First-principles data

crystal; symmetry; case; observed; method; remark; volume per atom [Å³/atom]
gold germanide Au7Ge; Fm-3m; -; -; GGA-PBEsol; -; 17.1
niobium digermanide (NbGe2); I4/mmm; (001) biaxial strain, ε = -0.75%; -; vdW-DF2; -; 18.0
Ag2Mo2O7; P-1; +2% biaxial strain in the (100) plane; unstrained Ag2Mo2O7 (P-1): volume 13.37 Å³/atom (diffraction); GGA-PBEsol; -; 13.7
niobium aluminum nitride Nb2AlN; P63/mmc; (10-10) biaxial strain, ε = -1.2%; -; r²SCAN; -; 13.8
intermetallic Ag5Li3; P4/mmm; (110) biaxial strain, ε = +1%; -; optB88-vdW; -; 17.8
intermetallic Mo3Co3Cu; R3m; pressure: 16 GPa; -; r²SCAN; doubtful; 12.4
XeC2O4F2; C2/m; pressure: 1 GPa; -; rVV10; -; 15.7
Pt4NiCu5; P4/mmm; -; -; r²SCAN; -; 13.0